Simulation summary

| formula | space group | system | theory | remark | result | measured |
|---|---|---|---|---|---|---|
| (11-20)-oriented HgGaAlO4 surface | R3m | 4.7 Å film | DFT-PBEsol | - | mean nearest-neighbour distance 1.832 Å; geometric slab thickness excluding atomic radii 5.350 Å; smallest interatomic separation 1.742 Å | - |
| InTe | P-6m2 | two-dimensional structure, 1 layer | PBE+D3(BJ) | - | directional harmonic mean hole mass ⟨1/m_h*⟩⁻¹ 3.470 m_0 | - |
| (110)-oriented chalcopyrite ZnSnP2 surface | - | 6.0 Å film | rev-vdW-DF2 | - | IP 5.32 eV | ZnSnP2 (I-42d): ionisation energy 5.2 eV |
| CdMg2ZnO4 | Amm2 | - | DFT-PBEsol | - | static relative permittivity 7.5 | - |
| ZrTiO4 | - | (100) thin film, about 8 Å thick | PBE+U | - | EA 3.47 eV | - |
| (11-20)-oriented Pb4S3Se surface | R-3m | 8.4 Å film | DFT-PBE | - | IP 4.59 eV | - |
| BeCdSeTe | P3m1 | - | DFT-r2SCAN | - | lattice parameter a 4.143 Å; lattice parameter c 6.902 Å | - |
| Si3Ge | P-4m2 | - | DFT (LDA) | - | Voigt–Reuss–Hill shear modulus 63.89 GPa; E_Hill 155.4 GPa; mixing energy relative to Si and Ge in the Fd-3m structure 10.13 meV/atom; Poisson's ratio (Hill) 0.216; longitudinal wave speed c_L in a polycrystal 7.374 km/s; shear sound speed (polycrystalline) 4.436 km/s | - |
| FePtNi6 | P4/mmm | - | DFT-PBEsol | - | DOS within ~0.4 eV of E_F 1.229 states/eV per atom; spin polarisation near the Fermi level -46.06 %; max. atomic spin moment m_s 2.796 μB | - |
| CdO | Fm-3m | - | DFT (LDA) | - | mean atomic volume 12.4 Å3/atom | volume 12.95 Å³/atom (diffraction) |
| (110)-oriented AgPb surface | Pm-3m | 10.4 Å film | DFT-PBE | - | DOS within ~0.2 eV of E_F 0.516 states/eV per atom | - |
| ZrSSe | - | neutral Se vacancy (site 2 of 3) in a sheet, 24-atom cell | DFT-PBE | doubtful: the moment doesn't fit the electron count, so bands are partly filled on this k-mesh | cell spin magnetic moment 0.501 μB; max. atomic spin moment m_s 0.062 μB | - |